gadolinium orthotantalate (GdTaO4) (No. 13) was studied in PBE+U, where its lattice constant a equals 5.208 Å, its lattice constant b equals 5.588 Å, its lattice constant c equals 5.398 Å and its β of the conventional cell equals 96.70 °. In experiments on GdTaO4 (P2/c), a = 5.17 Å (on the paper's own axes).
Ca2SbF (R-3m) was studied in DFT (PBE) (remark: doubtful), where its hole mass (harmonic mean over directions) equals 0.525 m_e.
HfO7SiY2 (No. 8) (+0.5% [001] uniaxial strain) was studied in DFT (LDA) (remark: doubtful), where its hole mass (harmonic mean over directions) equals 1.624 m_e.
AlGaMg2O8Sc2 (No. 6) (+1.6% [100] uniaxial strain) was studied in revPBE (remark: doubtful), where its hole mass (harmonic mean over directions) equals 2.109 m_e.
Within SCAN, Al2LaO6Y (No. 121) (remark: doubtful: it includes the strain energy of another functional's geometry) is found to have a formation energy of -3.7 eV/atom.
Hf2SiN4 (I-42d) was studied in DFT (PBEsol), where its mean electron effective mass equals 0.50 m_e.
Al2GaInN4 (No. 111) (-0.8% [001] uniaxial strain) was studied in DFT (LDA), where its hole mass (harmonic mean over directions) equals 0.492 m_e.
Within MACE-MPA-0 (machine-learned potential), Li3BIn (Pm-3m) is found to have a shear modulus (Hill average) of 16.34 GPa, a Young's modulus (Hill average) of 41.19 GPa, an elastic constant C11 of 82.76 GPa, an elastic constant C12 of 1.61 GPa, an elastic constant C44 of 7.93 GPa and a Poisson's ratio (Hill average) of 0.260.
Within DFT (PBEsol), BaO6SrTiZr (No. 25) (remark: doubtful) is found to have a hole mass (harmonic mean over directions) of 1.257 m_e.
Within PET-OMat-S (machine-learned potential), cadmium(II) telluride (CdTe) (No. 194) is found to have a volume of 29 Å³/atom. When CdTe (F-43m) is measured, the volume is 34.01 Å³/atom (diffraction).
Within DFT (PBE), CoNbO2S2 (No. 6) (P = 8 GPa) is found to have a calculated band gap of 0.2 eV.
AuTe2Cl (Cmcm) was studied in PET-OMat-S (machine-learned potential), where its volume equals 28 Å³/atom. Measurements on it find a volume of 26.16 Å³/atom (diffraction).
corundum-type In2O3 (R-3c) was studied in HSE06@PBE, where its calculated smallest direct gap equals 2.652 eV. Measurements on In2O3 (cubic, Ia-3) find a band gap of 2.8 eV (direct).
AsFe2Li2P (No. 99) was studied in DFT (PBE) (remark: doubtful: it includes the strain energy of another functional's geometry), where its formation energy equals -0.6 eV/atom.
Within AM05, Cu (I4/mmm) (remark: doubtful) is found to have a mean Fermi velocity of 10.74 10⁵ m/s.
C6Si5Sn (No. 156) (-4.5% [0001] uniaxial strain) was studied in GFN1-xTB (tight binding), where its energy relative to the unstrained cell equals 30.73 meV/atom and its uniaxial stress, positive in tension equals -19.05 GPa.
Within hybrid DFT (HSE06), indium orthoniobate (InNbO4) (No. 115) is found to have a calculated band gap of 3.4 eV.
Ga2InO6Sc (No. 146) was studied in rSCAN (remark: doubtful), where its hole mass (harmonic mean over directions) equals 1.887 m_e.
Within DFT (PBEsol), Al3In2P5 (No. 44) (remark: doubtful) is found to have a mean electronic relative permittivity of 9.269.
KBiHf2O6 (Amm2) (+2.4% biaxial strain in the (001) plane) was studied in DFT (PBE), where its lattice constant a equals 8.502 Å, its lattice constant b equals 5.952 Å, its lattice constant c equals 5.854 Å, its density equals 7.860 g/cm³, its mean distance to the nearest neighbour equals 2.160 Å and its shortest distance from Bi to its first shell of neighbours equals 2.160 Å.
Hg3Zn5S8 (P3m1) was studied in PET-OMat-S (machine-learned potential), where its volume equals 23 Å³/atom.
Within MACE-MPA-0 (machine-learned potential), a sheet of WMoS4 is found to have a lowest optical phonon at the zone centre (negative if imaginary) of 128.0 cm⁻¹.
Within DFT (PBE), hexagonal dilithium peroxide (uniaxial strain ∥ [11-20]: +1.6%, transverse dimensions constant) is found to have a calculated band gap of 2.1 eV. In experiments on unstrained LiO (P63/mmc), the optical gap is 3.0 eV (powder, 295 K, UV/Vis diffuse reflectance).
InN4Sc3 (No. 215) (+0.5% isotropic strain within the (111) plane) was studied in rev-vdW-DF2, where its calculated smallest direct gap equals 2.111 eV.